Simulation summary

With LDA, we obtain for Nowotny–Juza lithium zinc arsenide an atomic volume of 16.2 Å³ per atom.
With LDA, we obtain for As1 B2 N1 (P4̄m2) (biaxially strained by -1% in the (001) plane) an atomic volume of 9.2 Å³ per atom.
Calculations on zinc-blende cadmium telluride (F4̄3m) (biaxially strained by -2% in the (001) plane) with PET-MAD-S 1.6 (machine-learned potential) yield an atomic volume of 34.7 Å³ per atom. As measured, unstrained CdTe (F-43m) has a volume of 34.01 Å³/atom (diffraction).
With PET-OMAD-S (machine-learned potential), we obtain for delafossite copper(I) aluminate (R3̄m) (under 2 GPa) an atomic volume of 9.8 Å³ per atom. Experimentally, CuAlO2 (R-3m) at ambient pressure has a volume of 10.04 Å³/atom (diffraction).
With WC, we obtain for rhombohedral KNbO3 (R3m) (at 4 GPa) an atomic volume of 12.5 Å³ per atom. Experiment gives KNbO3 (P4mm) at ambient pressure a volume of 12.98 Å³/atom (diffraction).
With MACE-MPA-0 (machine-learned potential), we obtain for half-Heusler TiNiSn (F-43m) (at 5 GPa) an atomic volume of 16.9 Å³ per atom. Experimentally, TiNiSn (F-43m) at ambient pressure has a volume of 17.44 Å³/atom (diffraction).
Calculations on In2AlP3 (I-4m2) with GFN1-xTB (tight binding) yield an atomic volume of 24.6 Å³ per atom.
Calculations on MgGeAs2 (P3m1) with AM05 yield an atomic volume of 26.0 Å³ per atom.
With PBE, we obtain for C1 N1 Zr2 (P4/mmm) an atomic volume of 12.5 Å³ per atom.
Calculations on calcium magnesium antimonide (CaMg₂Sb₂) (P3̄m1) (biaxially strained by -1% in the (0001) plane) with PBEsol yield an atomic volume of 27.5 Å³ per atom. In the lab, unstrained CaMg2Sb2 (P-3m1) shows a volume of 28.51 Å³/atom (diffraction).
With PET-OMAD-S (machine-learned potential), we obtain for Be4 S1 Te3 (P4̄3m) an atomic volume of 20.0 Å³ per atom.
Calculations on ZrSiC2 (P3m1) (+1.2% uniaxial strain along [11-20]) with r²SCAN yield an atomic volume of 13.4 Å³ per atom.
Calculations on TlBiS2 (R-3m) with PET-MAD-S 1.6 (machine-learned potential) yield an atomic volume of 27.4 Å³ per atom. When it is measured, the volume is 26.59 Å³/atom (295 K, diffraction).
Calculations on vanadium titanium carbide (VTiC) (R3m) with r²SCAN yield an atomic volume of 12.0 Å³ per atom.
Calculations on zinc-blende silicon carbide (under 15 GPa) with PBE yield an atomic volume of 10.0 Å³ per atom. In the lab, SiC (F-43m) at ambient pressure shows a volume of 10.35 Å³/atom (diffraction).
With r²SCAN, we obtain for fcc aluminum (under 10 GPa) an atomic volume of 14.6 Å³ per atom. Measurements on Al (Fm-3m) at ambient pressure find a volume of 16.60 Å³/atom (diffraction).
Calculations on CuAl intermetallic (P3m1) with r²SCAN yield an atomic volume of 13.5 Å³ per atom. Experimentally, CuAl (C2/m) has a volume of 14.03 Å³/atom (diffraction).
With PW91, we obtain for L12 LuAl₃ an atomic volume of 18.4 Å³ per atom.
Calculations on fcc iridium (Fm3̄m) with TPSS yield an atomic volume of 14.3 Å³ per atom. Measurements on Ir (Fm-3m) find a volume of 14.15 Å³/atom (diffraction).
With r²SCAN, we obtain for C1 Si1 W2 (P6̄m2) an atomic volume of 12.5 Å³ per atom.
With PET-OMAD-S (machine-learned potential), we obtain for MgZnO2 (R-3m) an atomic volume of 9.5 Å³ per atom.
Calculations on MgGeN₂ (magnesium germanium nitride) (R3̄m) (biaxially strained by -1.5% in the (0001) plane) with PET-MAD-S 1.6+D3(BJ) (machine-learned potential) yield an atomic volume of 9.0 Å³ per atom.
With LDA, we obtain for beryllium cadmium zinc telluride (BeCdZnTe₃) (P3m1) an atomic volume of 26.8 Å³ per atom.
Calculations on NaCl-type cadmium(II) sulfide with PBE+D3(BJ) yield an atomic volume of 20.4 Å³ per atom. Measurements on CdS (F-43m) find a volume of 24.81 Å³/atom (diffraction).
With r²SCAN, we obtain for tin hafnium oxide (SnHfO₄) (Cmmm) an atomic volume of 12.3 Å³ per atom.
With rSCAN, we obtain for zinc-blende cadmium selenide (F4̄3m) an atomic volume of 28.7 Å³ per atom. Experimentally, CdSe (P63mc) has a volume of 28.05 Å³/atom (diffraction).
With WC, we obtain for PdTe2 (P-3m1) (-1.5% uniaxial strain along [11-20]) an atomic volume of 24.4 Å³ per atom. Measurements on unstrained PdTe2 (P-3m1) find a volume of 23.90 Å³/atom (113 K, diffraction).
Calculations on fcc palladium (biaxially strained by +2.25% in the (001) plane) with EAM (force field) yield an atomic volume of 14.9 Å³ per atom. As measured, unstrained Pd (Fm-3m) has a volume of 14.75 Å³/atom (diffraction).
Calculations on D022 VAl3 (I4/mmm) with PW91 yield an atomic volume of 14.8 Å³ per atom.
Calculations on TaGeSi (I4mm) with PET-OMAD-S (machine-learned potential) yield an atomic volume of 15.1 Å³ per atom.
With MACE-MPA-0 (machine-learned potential), we obtain for NiAl₂ intermetallic (P3̄m1) an atomic volume of 13.8 Å³ per atom.
Calculations on hcp Y (P63/mmc) with r²SCAN yield an atomic volume of 33.5 Å³ per atom. In the lab, it shows a volume of 33.79 Å³/atom (diffraction).